Ti3Ru4Al (No. 139) was studied in r²SCAN, where its calculated band gap equals 0.0 eV. Within r²SCAN, Pb at the Bi position (5-fold site) in Ba2SrPd4Bi3 (No. 21) (1/9 substitution) is found to have a density of states within about 0.4 eV of the Fermi level of 0.460 states/eV per atom. Within PET-OMat-S (machine-learned potential), a neutral Pt monovacancy (next to 6 Se) in Pt3Se4 (No. 166) (in the selenium-rich limit, using a cell of 28 atoms) (remark: doubtful: it includes the strain energy of another functional's geometry) is found to have a defect formation energy of 2.3 eV. Within PBEsol+SOC, a (111)-oriented NbW surface (No. 227) (11.1 Å thick film) is found to have a surface energy of 3.2 J/m2. Within PBEsol, a (11-20)-oriented ordered In0.25Ga0.75As0.25Sb0.75 surface (No. 160) (8.6 Å thick film) is found to have an electron affinity of 3.9 eV. Neutral Al on the Cu site (next to 4 Al and 8 Pt) in RuPt4Cu2Al (No. 123) (32 atoms per supercell) was studied in HSE06, where its density of states within about 0.4 eV of the Fermi level equals 0.486 states/eV per atom. perovskite KTaO3 was studied in HSE06, where its calculated band gap equals 3.6 eV. In experiments on it, the band gap is 3.5 eV (powder, diffuse reflectance). Within PBEsol, a (0001)-oriented corundum-type Ga2O3 surface (9.0 Å thick film) is found to have a surface energy of 1.1 J/m2. Within HSE06, ZrCd (P4/nmm) is found to have a density of states within about 0.2 eV of the Fermi level of 0.626 states/eV per atom and a mean Fermi velocity of 4.515 10⁵ m/s. Within PBEsol, BeHg2Te3 (No. 156) is found to have an elastic constant C33 of 91.20 GPa, an elastic constant C44 of 15.89 GPa and a Poisson's ratio (Hill average) of 0.336. Within HSE06, Ba substituting for Ca (site 2 of 3) in SrCa3Hf4O12 (Pm) (1 in 6) is found to have a substitution energy of 0.6 eV. a (11-20)-oriented AgSn2Sb surface (No. 166) (4.2 Å thick film) was studied in HSE06, where its density of states within about 0.2 eV of the Fermi level equals 0.366 states/eV per atom. a (110)-oriented zircon-type HfSiO4 surface (4.6 Å thick film) was studied in r²SCAN, where its surface energy equals 1.5 J/m2. Within r²SCAN, W at the Mo position in Mo3Zn (No. 223) (1/24 substitution) is found to have a substitution energy of 0.2 eV. Within HSE06, Au2Cu8Si (No. 12) is found to have a calculated band gap of 0.0 eV. Pd substituting for Ni in Ni3C (R-3c) (1 in 24) was studied in PBEsol, where its substitution energy equals 0.5 eV.